compound, space group, system, method, remark, result, experiment
Cd2Zn4S2TeSe3, "Cm, no. 8", "ε_[001] = +1%, uniaxial", PET-OMAD-S+D3(BJ) (machine-learned potential), -, strain energy per atom 0.438 meV per atom; uniaxial stress (tension positive) 0.618 GPa, -
Al6N3PAs2, P3m1, -, LDA, -, theoretical energy gap 0.00 eV, -
Nb6MoPd, "Cmmm, no. 65", -, vdW-DF-cx, doubtful: it includes the strain energy of another functional's geometry, configurational energy (I4/mmm ordering taken as zero) -29.47 meV per atom, -
C4H6N2O4, "P-1, no. 2", at 1 GPa, HSE06+D3, -, lattice parameter a 5.402 Å; unit-cell edge length b 6.962 Å; unit-cell edge length c 8.060 Å; ρ 1.787 g/cc; mean distance to the closest neighbouring atom 1.130 Å, "C4H6N2O4 (P-1): a = 5.503, b = 7.058, c = 8.272 Å (single crystal, 150 K, single-crystal X-ray diffraction, on the paper's own axes)"